Calculated properties

BrCa2H3 (P-3m1, trigonal), [0001] axis strained by +1.6%, remaining dimensions unchanged / HLE17 / calculated smallest valence-to-conduction band gap at the same k-point 2.996 eV
Br4Cl2Cs2Se (I4/mmm, tetragonal) / r2SCAN0 / calculated smallest valence-to-conduction band gap at the same k-point 3.856 eV
CS2 (Pbcn), at 2 GPa / DD-PBE0 / calculated smallest valence-to-conduction band gap at the same k-point 4.399 eV
CsO8ScTe2 (P-3m1, trigonal), at the lattice parameters of ScCsSe2O8 / HSE / calculated smallest valence-to-conduction band gap at the same k-point 4.864 eV
PtSe3TeZr (Pm, monoclinic), uniaxial strain ∥ [001]: +1.5% / mTASK / calculated smallest valence-to-conduction band gap at the same k-point 0.183 eV
Ta2O5 (C2/m) / M11-L / calculated smallest valence-to-conduction band gap at the same k-point 3.860 eV; vs observed: Ta2O5 (Amm2): band gap = 4.0 eV (powder, diffuse reflectance)
ordered Zr0.5Ti0.5NiSi (P-4m2, tetragonal) / GGA-PBEsol / calculated smallest valence-to-conduction band gap at the same k-point 0.757 eV
zinc-blende Si0.5Ge0.5 (F-43m, cubic), [001] axis strained by +2%, remaining dimensions unchanged / HSE / calculated smallest valence-to-conduction band gap at the same k-point 2.278 eV / harmonic mean of the directional hole effective masses 0.162 m0 / E_strain 4.297 meV/atom / σ (uniaxial, tension positive) 2.966 GPa
Ba2Br6Cd (P-31m, trigonal) / HSEsol / calculated smallest valence-to-conduction band gap at the same k-point 4.204 eV
AsBiO4 (I4_1/a, tetragonal) / HSE / calculated smallest valence-to-conduction band gap at the same k-point 4.542 eV / harmonic mean of the directional hole effective masses 1.063 m0
ordered PbS0.5Te0.5 (R3m, rhombohedral), under biaxial strain of +1% in the (0001) plane / HSE / calculated smallest valence-to-conduction band gap at the same k-point 1.017 eV
Al2GaSb3 (P3m1, trigonal) / r²SCAN / calculated smallest valence-to-conduction band gap at the same k-point 0.919 eV
ordered Zn0.5Hg0.5S0.25Te0.75 (P3m1, trigonal) / HSE / calculated smallest valence-to-conduction band gap at the same k-point 0.307 eV / harmonic mean of the directional hole effective masses 0.140 m0
BiNbO6Sn2 (R3, rhombohedral) / B1WC / calculated smallest valence-to-conduction band gap at the same k-point 3.362 eV
Cl2Sr (R-3m, rhombohedral) / LDA / calculated smallest valence-to-conduction band gap at the same k-point 4.753 eV; vs observed: Cl2Sr (Fm-3m): band gap = 7.5 eV
ordered Ba0.5Sr0.5Tl2Se2 (P2/m, monoclinic), at the lattice parameters of BaSrTl4S4 / revM06 / calculated smallest valence-to-conduction band gap at the same k-point 3.055 eV
Pb2NbIrO6 (Fm-3m), on the lattice of Ba2NbIrO6 / GGA-PBEsol / calculated smallest valence-to-conduction band gap at the same k-point 0.593 eV
BrI (Cmcm, orthorhombic), initial space group Cmcm / HSE06+D3(BJ) / calculated smallest valence-to-conduction band gap at the same k-point 2.207 eV
rock-salt CaO, (110) in-plane biaxial strain of -3.6%, no out-of-plane cell relaxation / HSE12 / calculated smallest valence-to-conduction band gap at the same k-point 6.102 eV / harmonic mean of the directional hole effective masses 0.826 m0 / E_strain 35.13 meV/atom / mean biaxial stress (tension positive) -12.35 GPa; vs observed: unstrained CaO (NaCl type, Fm-3m): smallest direct gap = 6.88 eV (single crystal, 2 K, direct gap at X point)
ordered Ba0.5Ca0.5Mg2P2 (Cmme, orthorhombic) / GGA-PBEsol / calculated smallest valence-to-conduction band gap at the same k-point 0.721 eV
PbFCl-type BaFI / WC / calculated smallest valence-to-conduction band gap at the same k-point 3.770 eV
β-As2Te3 (R-3m) / LDA (remark: doubtful: the gap is so narrow that the bands may be crossed or inverted) / calculated smallest valence-to-conduction band gap at the same k-point 0.128 eV; vs observed: As2Te3 (C2/m): band gap = 1.0 eV (298 K)
chalcostibite CuS2Sb (Pnma, orthorhombic) / GGA-PBEsol / calculated smallest valence-to-conduction band gap at the same k-point 0.940 eV; vs observed: smallest direct gap = 1.6 eV (300 K, optical absorption)
Al4Si3GeO14 (R-3m) / HSE / calculated smallest valence-to-conduction band gap at the same k-point 5.097 eV / median energy of optical transitions 14.36 eV